DFT results

r²SCAN+U run on KCu3Ni3Sc(P2O7)4 (No. 1) finished: density = 3.93 g/cm³, energy above competing phases = 43 meV/atom
r²SCAN+rVV10 run on beryllium bicarbonate (No. 15) finished: formation energy = -1.62 eV/atom
DFT-r2SCAN run on TiFeSn (No. 216) finished: volume = 18.8 Å³/atom [experiment: volume 21.14 Å³/atom (diffraction)]
DFT-r2SCAN run on Ni4Cu2Be3Si3 (P-3m1), interstitial H finished: binding energy of one added H atom = -1.38 eV, volume that one added H atom takes up = 3.7 Å³, change of the cell's net moment with one H atom added = 0.00 μB
DFT-r2SCAN run on Cr3O5 (Cmcm) finished: bulk modulus = 202 GPa
DFT-r2SCAN run on La2MgO4 (No. 64) finished: magnetic moment = 0.00 μB/atom
DFT-r2SCAN run on gadolinium tungstate (No. 60) finished: bulk modulus = 34 GPa
r²SCAN+U run on Rh2Ti3Cl18 (No. 98) finished: volume = 25.7 Å³/atom